Neutral interstitial sodium in orthorhombic CsNa2P (cesium sodium phosphide) [Pmmn] (vs. pure elements, 32 atoms/cell) was studied in r²SCAN, where its formation enthalpy equals 1.43 eV.

Within HSE12s, a (100) thin film of Cd1 Cl2 F2 Rb2 (~9 Å thick, indexed on the ordered crystal's axes, outermost Cd replaced by Hg) is found to have a conduction band minimum below the vacuum level of 2.07 eV.

Within PBEsol+DMFT, monoclinic Ti3Se4 (titanium selenide) [C2/m] is found to have a maximum long-time d-shell magnetic moment in the paramagnetic phase of 0.534 μB, a largest instantaneous d-shell magnetic moment of 1.601 μB and a quasiparticle mass enhancement of 1.434.

Within r²SCAN, a calcium substitutional on titanium in trigonal TiSi2 (titanium disilicide) [P3212] (on 1 of 9 sublattice sites) is found to have a substitution energy of 3.53 eV.

As measured, Mg2CeSi2 (P4/mmm) has a = 4.25, c = 5.765 Å (diffraction). tetragonal Mg2CeSi2 (magnesium cerium silicide) [P4/mmm] was studied in PBEsol, where its unit cell dimension a equals 4.169 Å, its c-axis lattice parameter equals 5.786 Å, its D_calc equals 4.045 g/cm^3, its ⟨dNN⟩ equals 2.633 Å and its avg. distance from Ce to its 16 NNs equals 3.363 Å.

A neutral missing silver atom (next to 6 Al and 3 Zr) in trigonal ZrAgAl intermetallic [P31m] (periodic cell with 27 atoms) was studied in MS-B86bl, where its D(E) averaged from about 0.4 eV below to about 0.4 eV above EF equals 0.576 states/eV per atom.

A (110) film of Mn2Fe3Co2 (about 11 Å thick (on the ordered crystal's own axes), with Pt for the outermost Co) was studied in r²SCAN, where its net spin moment equals 2.61 μ_B/atom.

Within HSE06, the (001) facet of tetragonal Pb2 S1 Se1 [I41/amd] (9.0 Å thick) is found to have a VBM depth below vacuum of 4.65 eV.

The (11-20) facet of trigonal AuInSb (gold indium antimonide) [P3m1] (10.1 Å thick) was studied in HSEsol (remark: doubtful: it includes the strain energy of another functional's geometry), where its surface formation energy equals 0.67 J m-2.

A neutral C vacancy (next to 6 Sc) in Sc3BC3 [P4/mmm] (28-atom cell) was studied in PBEsol, where its D(E) averaged from about 0.4 eV below to about 0.4 eV above EF equals 0.364 states/eV per atom.

Within PBEsol, a (101) film of V8Pt (about 11 Å thick ({310} on the underlying cubic axes), with Cr for the outermost V) is found to have a net spin moment of 0.16 μ_B/atom.

A neutral Mg-on-Sn antisite in Mg3Zn2Sn [P4/mmm] (54-atom cell, from the pure elements) was studied in r²SCAN (remark: doubtful), where its formation enthalpy equals 0.06 eV.

When undoped ScVO4 (I41/amd) is measured, the optical gap is 3.49 eV (77 K, lowest band of the luminescence excitation spectrum). A germanium substitutional on vanadium in monoclinic ScVO4 (scandium orthovanadate) [C2/c] (on 1 of 4 sublattice sites) was studied in HSE06 (remark: doubtful: a hybrid seldom loses a moment, so this one has probably kept a false state from its start), where its calculated largest energy gap near the Fermi level equals 3.623 eV, its calculated ε(lowest unoccupied) − ε(highest occupied) equals 0.000 eV, its total magnetization of the cell equals 0.000 μB and its maximum atom-resolved spin moment equals 0.000 μB.

A silicon substitutional on germanium in tetragonal TiRh4Zn2Ge (titanium rhodium zinc germanide) [P4/mmm] (on 1 of 4 sublattice sites) was studied in HISS, where its D(E) averaged from about 0.4 eV below to about 0.4 eV above EF equals 0.211 states/eV per atom.

Within r²SCAN+D3(BJ), neutral tin on the sulfur site (next to 1 Pt and 2 Sn) in monoclinic Pt1 S2 Sn1 Te2 [Pm] (periodic cell with 24 atoms) is found to have a mean radial displacement of the defect's first coordination shell (positive outward) of 0.016 Å and a maximum host-atom displacement of 0.206 Å.

The (001) facet of monoclinic HfVO4 (hafnium vanadium oxide) [P21/c] (14.6 Å thick) was studied in r²SCAN, where its surface formation energy equals 1.04 J m-2.